Q: What does r2SCAN+rVV10, from the optical spectrum give for Na<sub>3</sub>NiGe<sub>3</sub> (Cmcm, #63) (wavelength: 633, thickness: 10)?
A: The Drude plasma frequency is 2.74 eV.

Q: What does r2SCAN, of the electrons alone, at long wavelengths give for PaSnN<sub>3</sub> (R3c, #161)?
A: The refractive index is 3.000 and the Δn is 0.080.

Task: estimate the r2SCAN meta-GGA result for Y<sub>2</sub>PdPt (Fm-3m, #225).
Answer: solar absorptance of a flat surface 39 %, plasmonic FOM (−Re ε/Im ε) at 633 nm 0.46, reflectivity at 633 nm 51 % and daylight transmittance at a film thickness of 10 nm 46 %

Task: estimate the HSE06 hybrid DFT result for BiSbCl<sub>4</sub> (I4, #79).
Answer: calculated energy gap 0.75 eV

Task: estimate the HSE06 hybrid DFT result for SiAsH (P3m1, #156).
Answer: calculated E<sub>g</sub>^dir 3.67 eV

Task: estimate the r2SCAN meta-GGA result for Rb6CdO4 (P63mc).
Answer: D<sub>calc</sub> 4.63 g/cm³, E<sub>compound</sub> − E<sub>competing</sub> phases -36 meV/atom and crystal binding energy relative to isolated atoms 2.72 eV/atom

Q: What does DD-RSH-CAM with spin-orbit coupling give for rock-salt NaBr (Fm-3m, #225)?
A: The calculated energy gap is 7.30 eV.
In the lab, it shows a band gap of 7.5 eV (rock-salt, approximate).

Q: What does r2SCAN meta-GGA give for LuBi<sub>2</sub>O<sub>4</sub>Br (P4/mmm, #123)?
A: The electron Fröhlich coupling constant α is 1.37, the E<sub>b</sub> of the large electron polaron is 60.6 meV, the ⟨ħω_LO⟩ is 44 meV, the ε<sub>∞</sub> (polaron model input) is 5.39 and the static dielectric constant ε<sub>0</sub> in the Fröhlich polaron model is 22.9.

Q: What does r2SCAN meta-GGA give for RbNaNb<sub>2</sub>O<sub>6</sub> (Amm2, #38)?
A: The heat of formation is -2.71 eV/atom.

Task: estimate the HSE06 hybrid DFT result for Cd<sub>4</sub>P<sub>5</sub>I (I-4, #82).
Answer: calculated E<sub>g</sub>^dir 2.02 eV

Q: What does r2SCAN meta-GGA give for Rb<sub>2</sub>MgTiO<sub>4</sub> (Cc, #9)?
A: The D<sub>calc</sub> is 3.67 g/cm³, the E<sub>compound</sub> − E<sub>competing</sub> phases is 27 meV/atom and the crystal binding energy relative to isolated atoms is 5.09 eV/atom.

Task: estimate the r2SCAN+rVV10 with independent particles and HSE06's gap, at 589 nm result for monoclinic CaGe<sub>2</sub>O<sub>5</sub>.
Answer: optical birefringence at λ = 589 nm (provided ħω is below the direct bandgap) 0.041 and real part of the refractive index at 589 nm (provided the direct gap exceeds the photon energy) 1.85

Task: estimate the r2SCAN+rVV10 result for LaPd<sub>2</sub>Ga<sub>3</sub> (P6/mmm, #191).
Answer: volume 18.1 Å3/atom
As measured, it has a volume of 18.29 Å³/atom (diffraction).

Task: estimate the a learned potential, quasi-harmonic to first order, on a structure that the potential relaxed and DFT didn't result for La<sub>3</sub>Ni<sub>3</sub>Sb<sub>4</sub> (I-43d, #220).
Answer: axial thermal expansivity (1/c)(dc/dT) at room temperature from an ML potential 12.7 ×10⁻⁶ K⁻¹

Task: estimate the r2SCAN meta-GGA result for Os<sub>2</sub>HfAl (Fm-3m, #225).
Answer: magnetic moment 0.00 Bohr magnetons per atom

Q: What does DFT (PBE) give for BaTa<sub>3</sub>Te<sub>3</sub> (P6<sub>3</sub>/m, #176)?
A: The volume is 28.2 Å3/atom.

Q: What does r2SCAN meta-GGA give for LiAgSe (P4/nmm, #129)?
A: The static dielectric constant ε<sub>0</sub> in the Fröhlich polaron model is 15.9.

Task: estimate the r2SCAN meta-GGA result for YbPdH3 (Pm-3m).
Answer: D<sub>calc</sub> 9.32 g/cm³, crystal binding energy relative to isolated atoms 3.19 eV/atom and density of states at the Fermi level 0.26 per eV per atom

Task: estimate the r2SCAN+rVV10 result for Ca2VN3 (Cmc21).
Answer: magnetic moment 0.00 Bohr magnetons per atom

Task: estimate the r2SCAN meta-GGA result for Zr<sub>3</sub>Cu (P4/mmm, #123).
Answer: ρ(300 K) for 8 nm × 8 nm wire from r2SCAN 54.9 μΩ cm

Task: estimate the r2SCAN meta-GGA result for Mg<sub>2</sub>Ir<sub>3</sub>Al<sub>2</sub> (I4/mmm, #139).
Answer: D<sub>calc</sub> 10.90 g/cm³, E<sub>compound</sub> − E<sub>competing</sub> phases 21 meV/atom, crystal binding energy relative to isolated atoms 5.35 eV/atom and density of states at the Fermi level 0.14 per eV per atom

Task: estimate the r2SCAN meta-GGA result for AlSbO4 (I41md).
Answer: D<sub>calc</sub> 5.76 g/cm³, E<sub>compound</sub> − E<sub>competing</sub> phases -110 meV/atom and crystal binding energy relative to isolated atoms 5.23 eV/atom

Q: What does r2SCAN meta-GGA give for zircon-type ScAsO<sub>4</sub> (I4<sub>1</sub>/amd, #141)?
A: The ε<sub>inf</sub> is 3.84, the lowest optical phonon frequency ω<sub>opt</sub>(Γ) is 96 cm-1 and the highest phonon frequency at Γ with the non-analytical term correction is 951 cm-1.

Q: What does r2SCAN meta-GGA give for Y<sub>2</sub>RhB<sub>6</sub> (Pmma, #51)?
A: The volume is 10.8 Å3/atom.

Task: estimate the DFT (PBEsol) result for LaRu<sub>3</sub>B<sub>2</sub> (P6/mmm, #191).
Answer: ξ<sub>clean</sub> 128 nm, product λ⟨ω²⟩ of EPC constant and mean square phonon frequency 375 meV², relative spread of the superconducting gap Δ<sub>k</sub> across the Fermi surface 84 %, λ<sub>L</sub> (clean limit) 56 nm and logarithmically averaged phonon energy ħω_log 14.0 meV

Q: What does r2SCAN meta-GGA give for UIr<sub>3</sub>B<sub>2</sub> (P6/mmm, #191)?
A: The rms electron velocity at the Fermi level is 4.83 10⁵ m/s.

Q: What does isotropic Eliashberg theory in PBEsol give for Sc3TcAl3Ge2 (P-62m)?
A: The superconducting critical temperature T<sub>c</sub> from the isotropic Eliashberg equations is 0.0 K.

Q: What does linear response in PBEsol give for ThIrBeSi<sub>2</sub> (I4mm, #107)?
A: The electron-phonon interaction constant λ is 0.38.

Q: What does DFT (PBE) give for Nb<sub>4</sub>Mn<sub>4</sub>GaSb<sub>3</sub> (P-43m, #215)?
A: The heat of formation is -0.01 eV/atom.

Task: estimate the r2SCAN+rVV10 result for RbPbF<sub>3</sub> (R3c, #161).
Answer: volume 19.9 Å3/atom

Task: estimate the r2SCAN meta-GGA result for Rh<sub>4</sub>GeP (P4/mmm, #123) (wavelength: 960, thickness: 10).
Answer: chroma √(a*² + b*²) 6, solar absorptance of a flat surface 36 %, daylight transmittance at a film thickness of 10 nm 30 %, width of the hyperbolic energy window 0.00 eV and absolute reflectance anisotropy between polarizations at 960 nm 2 points

Q: What does an independent-particle absorption spectrum (r2SCAN, shifted to HSE06's gap) give for MgMoO<sub>4</sub> (P-42<sub>1</sub>m, #113) (gap: HSE06, wavelength: 589, thickness: 500)?
A: The calculated absorption onset relative to the band gap is 0.54 eV, the polarization-dependent absorption edge shift is 0.13 eV, the absorption coefficient at 589 nm is 0.00 per μm, the photovoltaic efficiency limit for an absorber thickness of 500 nm is 1.1 % and the V<sub>d</sub> is 14.1.